crystal  symmetry  case  method  vacuum work function [eV]  experiment
Mo (110)  Im-3m, no. 229  -  r2SCAN  4.58  work function = 4.95 eV ((110) face)
Ba2PbInTi2Nb2O12  P-4m2  (112) surface  r2SCAN  2.87  -
As2Ir2Sr (101)  P4/nmm, no. 129  -  r2SCAN  2.64  -
Cu2MgSi2 (213)  I4/mmm, no. 139  -  PBEsol  4.39  -
LiCo3Ni4Si14  C2/m  (421) surface, no spin  r2SCAN  4.46  -
Ge2Te3Tl (2-1-12)  P-31m, no. 162  -  r2SCAN+rVV10  4.66  -
Ni2ZrAl  Fm-3m  (110) surface, no spin  r2SCAN  3.86  -
AgNa2Sb2 (10-1)  C2/m, no. 12  -  r2SCAN+rVV10  3.64  -
HfOTi2 (021)  Cmmm, no. 65  -  r2SCAN  3.79  -
CoGeZr (101)  Pnma, no. 62  -  r2SCAN  3.54  -
IrRh3Sc4 (312)  P4/mmm, no. 123  -  r2SCAN  3.43  -
CoGe2 (110)  Fm-3m, no. 225  no spin  PBEsol  4.71  -
CsIn2Sb2 (20-21)  P-3m1, no. 164  -  r2SCAN+rVV10  3.09  -
Al2Co2Si (11-20)  P-3m1, no. 164  no spin  r2SCAN  4.83  -
HoScHg  Pnma  (100) surface  PBEsol  2.82  -
ScTi2B6  P6/mmm  (10-12) surface  r2SCAN  3.96  -